| compound | space group | system | measured | functional | remark | result |
|---|---|---|---|---|---|---|
| Ba3Pt3AlZn2In3 | Cm | - | - | PET-OMat-S (machine-learned potential) | - | transverse elastic wave velocity in the polycrystal 1.494 km s⁻¹; elastic Debye temperature θD 165.9 K |
| MgCd3O4 | P-43m | [110] axis strained by +1.5%, remaining dimensions unchanged | - | HSE06 | - | average nearest-neighbor distance ⟨dNN⟩ 2.076 Å; min. O–1NN distance 1.997 Å; longest O–X distance (X = first-shell neighbor) 2.207 Å |
| HfNi2Si2 | I4/mmm | uniaxially strained by +1% along [001] | - | LDA | - | D(E) averaged from about 0.2 eV below to about 0.2 eV above EF 0.532 states/eV per atom; E_strained − E_unstrained 0.655 meV/atom; uniaxial stress (tension positive) 1.759 GPa |
| ReWCr10 | C2/m | - | - | TM | doubtful: the run may have ended in a false, metastable or unconverged electronic or spin state | net magnetic moment μ 0.00 Bohr magnetons per atom |
| Cu2O (cuprous oxide) | Pn-3m | under 8 GPa | Cu2O (cubic, Pn-3m) at ambient pressure: band gap = 2.17 eV (298 K) | HSE06 | - | calculated energy band gap 2.14 eV |
| 3R-silver aluminate | - | - | a = 2.89, c = 18.27 Å | r²SCAN | - | unit cell dimension a 2.880 Å; c-axis lattice parameter 18.39 Å; density 6.293 g/cc; average nearest-neighbor distance ⟨dNN⟩ 1.966 Å; mean Al–neighbor distance (6 nearest neighbors) 1.917 Å |
| BaInGeH | P3m1 | - | - | PET-OMAD-S (machine-learned potential) | - | modulus of rigidity (Hill average) 27.88 GPa; VRH-averaged elastic modulus E 67.66 GPa; elastic constant C11 95.30 GPa; elastic constant C12 27.85 GPa; elastic constant C13 22.30 GPa; elastic constant C33 44.49 GPa |
| Ru4PtNi | Cmmm | on the lattice of Fe4PtNi | - | r²SCAN | without LO-TO splitting | highest-frequency Γ mode without LO–TO splitting 296 cm^-1 |
| TaWCN | Pmn21 | - | - | PBEsol | - | calculated energy band gap 0.00 eV |
| Ba4As9P3 | P1 | - | - | PBEsol | doubtful | average high-frequency dielectric constant 12.89; orientationally averaged refractive index in the long-wavelength limit 3.591 |
| CsKO2Cl | Cm | - | - | HSE06 | without LO-TO splitting | highest-frequency Γ mode without LO–TO splitting 1263 cm^-1 |
| TiSiC2 | P6_3mc | - | - | TASK | - | directionally averaged hole effective mass (harmonic mean) 0.706 m0 |
| TaNbRu | I4mm | - | - | PET-MAD-S 1.6 (machine-learned potential) | - | mean atomic volume 16.5 Å3/atom |
| Nb (niobium) | Fddd | (010) biaxial strain, ε = +1.5% | - | EAM (force field) | - | lowest zone-centre optic mode frequency (negative when imaginary) 100.1 cm^-1 |
| HfGe | Fm-3m | - | - | PBEsol | - | mean atomic volume 19.3 Å3/atom |
| CaYSe2 | P4/mmm | - | - | HSE06 | doubtful: it includes the strain energy of another functional's geometry | enthalpy of formation -2.07 eV atom⁻¹ |
| alpha-cristobalite silica | P4_12_12 | +2% (100) biaxial strain, out-of-plane dimension fixed | - | HSE06 | - | average nearest-neighbor distance ⟨dNN⟩ 1.607 Å; min. Si–1NN distance 1.606 Å; longest Si–X distance (X = first-shell neighbor) 1.609 Å |
| Ta3Te | Pm-3n | - | - | LDA | - | D(E) averaged from about 0.2 eV below to about 0.2 eV above EF 0.528 states/eV per atom |
| Hf2N2S | P-3m1 | at 2 GPa | - | WC | - | calculated lowest direct bandgap 1.885 eV |
| Nb4Mo3Pt | Pmmm | +4.5% biaxial strain in the (001) plane | - | rev-vdW-DF2 | - | mean atomic volume 17.3 Å3/atom |
| CoCu5 | Cmmm | - | - | PBEsol | without LO-TO splitting | highest-frequency Γ mode without LO–TO splitting 269 cm^-1 |
| Na3Ag2AuF6 | C2/m | (001) biaxial strain, ε = -1.6% | - | PBEsol | - | lowest zone-centre optic mode frequency (negative when imaginary) 41.28 cm^-1; average high-frequency dielectric constant 3.607; orientationally averaged refractive index in the long-wavelength limit 1.899 |
| LaTiAu2Zn | I-4m2 | - | - | PBEsol | without LO-TO splitting | highest-frequency Γ mode without LO–TO splitting 215 cm^-1 |
| zinc-blende CdS | F-43m | -0.5% biaxial strain in the (110) plane | unstrained CdS (cubic, F-43m): density = 4.83 g/cm³ (298 K) | r²SCAN | - | density 4.735 g/cc; average nearest-neighbor distance ⟨dNN⟩ 2.543 Å; min. Cd–1NN distance 2.543 Å; longest Cd–X distance (X = first-shell neighbor) 2.544 Å; (110) out-of-plane strain 0.520 % |
| chalcopyrite copper gallium telluride | I-42d | uniaxially strained by -0.75% along [001] | unstrained CuGaTe2 (chalcopyrite, I-42d): band gap = 1.23 eV | HSE06 | - | calculated lowest direct bandgap 1.325 eV; E_strained − E_unstrained 0.224 meV/atom; uniaxial stress (tension positive) -0.351 GPa |
| SrFe2P2 | I4/mmm | - | - | PET-OMAD-S (machine-learned potential) | - | modulus of rigidity (Hill average) 57.56 GPa; VRH-averaged elastic modulus E 142.3 GPa; elastic constant C11 216.3 GPa; elastic constant C12 62.45 GPa; elastic constant C13 61.91 GPa; elastic constant C33 86.73 GPa |
| VSn3O8 | Immm | - | - | HSE06 | - | ω_max(Γ) of the simulation cell 800.9 cm^-1; largest local magnetic moment (spin contribution) 0.891 μ_B |
| Ag2FeSnS4 | Fmm2 | - | - | OFR2 | - | net magnetic moment μ 0.00 Bohr magnetons per atom |
| K2NaInI4 | P2/m | uniaxially strained by +0.75% along [010] | - | PBEsol | - | mean atomic volume 40.0 Å3/atom |
| α-gallium oxide | R-3c | uniaxially strained by +4.5% along [1-100] | Ga2O3 (corundum, R-3c): highest zone-centre phonon = 686.7 cm⁻¹ (film, Raman scattering) | r²SCAN | without LO-TO splitting | highest-frequency Γ mode without LO–TO splitting 698 cm^-1 |
| BaF2 (barium fluoride) | P6_3/mmc | - | BaF2 (Fm-3m): volume = 19.86 Å³/atom (diffraction) | optB88-vdW | - | mean atomic volume 17.0 Å3/atom |
| TaMoSi2C4 | P3m1 | at 4 GPa | - | TASK | - | D(E) averaged from about 0.2 eV below to about 0.2 eV above EF 0.356 states/eV per atom |